DFT results

2H-SiC, neutral C vacancy, 36-atom cell | HSEsol (remark: doubtful: the moment doesn't fit the electron count, so bands are partly filled on this k-mesh) | theoretical widest gap near the Fermi level: 1.603 eV | theoretical gap between filled and empty levels: 0.000 eV | net spin moment of the cell: 1.494 μB | largest spin moment on one atom: 0.203 μB [expt.: undoped SiC (2H, P63mc): band gap 3.33 eV (indirect)]
NaIn(110) slab (Pm-3m), 16.1 Å film | DFT (LDA) | work function: 2.33 eV
Cd4As2S(11-20) slab (P3m1), 6.7 Å film | DFT (PBE) | electron affinity: 3.93 eV
ordered ZnTe0.75Se0.25 (Amm2) | DFT (PBEsol) | hole mass (harmonic mean over directions): 0.179 m_e | shear modulus (Hill average): 24.69 GPa | Young's modulus (Hill average): 64.16 GPa | highest zone-centre vibration of the computed cell: 197.0 cm⁻¹ | Poisson's ratio (Hill average): 0.299 | longitudinal speed of sound in a polycrystal: 3.904 km/s
InTe (P-6m2), neutral Cu at an interstitial site, 32-atom cell, Te-rich | PBEsol+D3(BJ) (remark: doubtful: it includes the strain energy of another functional's geometry) | formation energy: 1.17 eV
tetragonal PbTiO3, Al replacing Pb, 25% Al | DFT (PBE) | lattice constant a: 3.842 Å | lattice constant c: 4.784 Å | mean distance from the doped site to its 4 nearest neighbours: 1.809 Å | change in volume per atom: 0.283 %
MgCdHgZnS4 (P3) | DFT (PBEsol) | density: 4.803 g/cm³ | mean distance to the nearest neighbour: 2.424 Å | lattice constant a: 6.943 Å | lattice constant c: 13.19 Å | mean distance from Cd to its 4 nearest neighbours: 2.502 Å | mean distance from Hg to its 4 nearest neighbours: 2.526 Å
KRb3Ni2O4 (Amm2) | DFT (PBE) | mean distance from K to its 5 nearest neighbours: 2.950 Å
Li2Sn5 (P4/mbm), Au replacing Li, 1 in 8 | DFT (PBEsol) (remark: doubtful) | density of states within about 0.4 eV of the Fermi level: 0.360 states/eV per atom
ordered Ge0.75Sn0.25 (P3m1) | r2SCAN+SOC | theoretical band gap: 0.00 eV
TaWN2(100) slab (Imm2), 7.3 Å film | MACE-MPA-0 (machine-learned potential) | surface energy: 2.19 J/m2
Al2GaF9 (P-3m1) | SevenNet-0 (machine-learned potential) | shear modulus (Hill average): 62.91 GPa | Young's modulus (Hill average): 159.5 GPa | highest zone-centre vibration of the computed cell: 714.5 cm⁻¹ | Poisson's ratio (Hill average): 0.267 | longitudinal speed of sound in a polycrystal: 7.847 km/s | transverse speed of sound in a polycrystal: 4.422 km/s
MgZnSSe (I2_12_12_1) | PET-OMat-S+D3(BJ) (machine-learned potential) | formation energy: -1.05 eV/atom
ZrTi3Si8 (Cm), Nb substituting for Ti (site 2 of 2), 1 in 6 | DFT (PBEsol) | substitution energy: 0.47 eV
CuAl4 (C2/m), (001) surface, 11.9 Å film | PBE+D3 | theoretical band gap: 0.00 eV
1T-HfSe2 | PBE0@PBE | theoretical band gap: 1.68 eV [expt.: band gap 1.13 eV (1T octahedral layered)]